DFT results

## PtTlF6 (C2/m)
optB88-vdW results
average volume per atom: 14.1 Å³/atom

## YCuSi (P4/nmm)
DFT-PBEsol results
average volume per atom: 17.8 Å³/atom
experiment: YCuSi (P63/mmc): volume 18.49 Å³/atom (diffraction)

## trigonal Ga<sub>4</sub>In<sub>2</sub>P<sub>3</sub>Sb<sub>3</sub> (P3m1)
PET-OMat-S (machine-learned potential) results
average volume per atom: 27.2 Å³/atom

## cubic K<sub>3</sub>SbTe<sub>4</sub> (I-43m)
DFT (LDA) results
average volume per atom: 34.2 Å³/atom

## orthorhombic HOF (P2<sub>1</sub>2<sub>1</sub>2<sub>1</sub>)
rVV10 results
remark: doubtful: two programs disagree under rVV10
average volume per atom: 9.3 Å³/atom

## tetragonal Ru<sub>2</sub>BaGeP (I4mm)
DFT (LDA) results
average volume per atom: 19.2 Å³/atom

## rhombohedral HfGa<sub>2</sub>MgO<sub>6</sub> (R3), ε_[11-20] = +1.2%, uniaxial
DFT-PBEsol results
average volume per atom: 10.6 Å³/atom

## hexagonal CoNi<sub>6</sub>Sb (P-6m2)
DFT (LDA) results
average volume per atom: 11.1 Å³/atom

## hexagonal AgTi (P-6m2), (3+3) SL
PET-OMat-S (machine-learned potential) results
average volume per atom: 17.6 Å³/atom
experiment: AgTi (P4/mmm): volume 17.17 Å³/atom (diffraction)

## trigonal Sc<sub>2</sub>O<sub>2</sub>Se (P-3m1)
rVV10 results
average volume per atom: 14.8 Å³/atom

## tetragonal Sn<sub>2</sub>CaS<sub>3</sub> (I4/mmm)
optB88-vdW results
average volume per atom: 24.4 Å³/atom

## monoclinic Ga<sub>2</sub>InBAs<sub>4</sub> (Cm)
DFT-HSE06 results
average volume per atom: 21.6 Å³/atom